* SnCdK2O4 [C2]: r2SCAN+rVV10 formation energy -1.6 eV per atom
* SrPd2Bi2 [P21/m]: r2SCAN+rVV10, from the Fermi surface mean plasma frequency 3.95 eV
* chalcopyrite-type CuPN2: DD-r2SCANH with spin-orbit coupling excess of the least direct gap over the band gap by DD-r2SCANH 0.28 eV
* BeAg2GeS4 [I-4], carriers: holes: DFT-HSE06 hole mass in HSE06, in the lightest direction 1.10 mₑ, hole mass in HSE06, in the heaviest direction 1.23 mₑ, assured density-of-states mass of the holes in HSE06 1.21 mₑ, complexity factor of the holes in HSE06 1.9, assured complexity factor of the holes in HSE06 1.3, least vertical distance from the holes' band to the next, near its edge, in HSE06 0.26 eV
* SrGe2O5 [Cmce]: Boltzmann equation in r2SCAN share of the lattice thermal conductivity that is tunnelling between modes at 300 K by the Boltzmann equation in r2SCAN 15.22 %, ratio of the best direction's lattice thermal conductivity to the worst's at 300 K by the Boltzmann equation in r2SCAN 2.77, lattice thermal conductivity in its worst direction at 300 K by the Boltzmann equation in r2SCAN 1.71 W/(m K), mean width of the phonons, as a share of their frequency, at 300 K by the Boltzmann equation in r2SCAN 2.65 %, mean lattice thermal conductivity in r2SCAN at 300 K 3.07 W/(m K)
* W5Ta3 [Im-3m]: r2SCAN, from the optical spectrum plasma energy of the free electrons 7.30 eV
* palladium monoselenide [P4_2/m], (100)-oriented surface: DFT-r2SCAN surface energy 0.8 J/m²
* chalcopyrite ZnSiAs2 [I-42d]: HSEsol (remark: without LO-TO splitting) highest zone-center phonon 412 cm⁻¹
* chalcopyrite zinc tin diarsenide: DFT-r2SCAN largest coupling of a longitudinal thickness vibration 0.1 %, largest longitudinal piezoelectric strain coefficient 1.2 pC/N, largest longitudinal piezoelectric stress coefficient 0.11 C/m², largest transverse coefficient e31,f of a clamped film 0.10 C/m², largest longitudinal piezoelectric voltage coefficient 8.5 mV m/N, largest harvesting figure e31,f²/ε 0.1 GPa
* Pb3NiLa5 [P6_3/mcm]: DFT-r2SCAN density 7.88 g/cm³, energy above competing phases 43 meV/atom, cohesive energy 4.31 eV/atom, states at Fermi level 0.79 per eV per atom
* MgZn3O4 [Pm-3m]: DFT-HSE06 computed band gap 3.1 eV; vs lab value: Mg0.25Zn0.75O (alloy, wurtzite, P63mc): band gap = 3.8 eV (film, 300 K, optical absorption)
* ordered CaTe0.25Se0.75 [R3m], (11-20)-oriented surface: r2SCAN+rVV10 surface energy 0.5 J/m²